At the r2SCAN level, Ge3Si2C (P3m1) ((10-10) biaxial strain, ε = -2%) shows a volume of 17.7 Å³/atom.
At the PBEsol level, Mg7S2Te5 (R3m) shows a volume of 30.0 Å³/atom.
When unstrained Sr3GeO (Pnma) is measured, the volume is 25.73 Å³/atom (diffraction). At the r2SCAN level, antiperovskite Sr3GeO (Pnma) ((001) biaxial strain, ε = +0.75%) shows a volume of 26.2 Å³/atom.
According to r2SCAN, Mg2Hg2ZnTe5 (R3m) has a volume of 26.8 Å³/atom.
At the vdW-DF-C09 level, CdHfN2 (P3m1) shows a volume of 13.6 Å³/atom.
At the TM level, BeSiSb2 (Fdd2) shows a volume of 24.0 Å³/atom.
In experiments on Ru2Si3 (P-4c2), the volume is 13.47 Å³/atom (diffraction). At the PET-OMAD-S (machine-learned potential) level, ruthenium sesquisilicide (Ru2Si3) (P-3m1) shows a volume of 13.8 Å³/atom.
At the PET-OMAD-S (machine-learned potential) level, La2Pd2Au3 (C2/m) (+1.5% biaxial strain in the (010) plane) shows a volume of 21.4 Å³/atom.
At the HSE06 level, IrCu4Ag (P3m1) shows a volume of 13.4 Å³/atom.
According to PBEsol, IrPtNiSi3 (Pmm2) has a volume of 14.0 Å³/atom.
At the PBEsol level, Ba5Hf4O13 (I4/mmm) (uniaxial strain ∥ [001]: -1%) shows a volume of 14.8 Å³/atom.
At the PBEsol level, Hf2Ti2Al3 (P6/mmm) (uniaxial strain ∥ [1-100]: -1.5%) shows a volume of 17.1 Å³/atom.
Measurements on RbPrSe2 (R-3m) at ambient pressure find a volume of 32.34 Å³/atom (153 K, diffraction). According to CHGNet 0.3.0 (machine-learned potential), RbPrSe2 (R-3m) (P = 2 GPa) has a volume of 32.0 Å³/atom.
As measured, CO2 (Pa-3) at ambient pressure has a volume of 14.82 Å³/atom (150 K, diffraction). At the PET-OMat-S+D3(BJ) (machine-learned potential) level, carbon dioxide (CO2) (R-3m) (P = 1 GPa) shows a volume of 13.8 Å³/atom.
At the PBEsol level, Ni4Mo3WO16 (C2) shows a volume of 10.3 Å³/atom.
At the PBEsol level, Ba3SrMg4 (P4/mmm) (uniaxial strain ∥ [001]: -1.5%) shows a volume of 38.1 Å³/atom.
At the HSE06 level, NaInAsH (P6_3mc) shows a volume of 21.5 Å³/atom.
At the SevenNet-l3i5 (machine-learned potential) level, CsRbK2Ca4As4 (I4mm) shows a volume of 35.4 Å³/atom.
According to PET-OMat-S (machine-learned potential), In2Ga3AlAs6 (P1) (C2 ordered phase, 43% dissimilar pairs) has a volume of 25.6 Å³/atom.
At the PET-OMat-S (machine-learned potential) level, Zr4MnCu (P4/mmm) shows a volume of 18.9 Å³/atom.
According to BEEF-vdW, CoIr3Ga4 (Im-3m) has a volume of 14.0 Å³/atom.
At the PET-OMat-S (machine-learned potential) level, Zr3PdNi3Bi4 (Pm) shows a volume of 21.5 Å³/atom.
According to PBEsol, BAlN2 (Pca2_1) has a volume of 7.8 Å³/atom.
According to HSE06, Lu3O (P63/mcm) (-0.8% biaxial strain in the (10-10) plane) has a volume of 21.9 Å³/atom.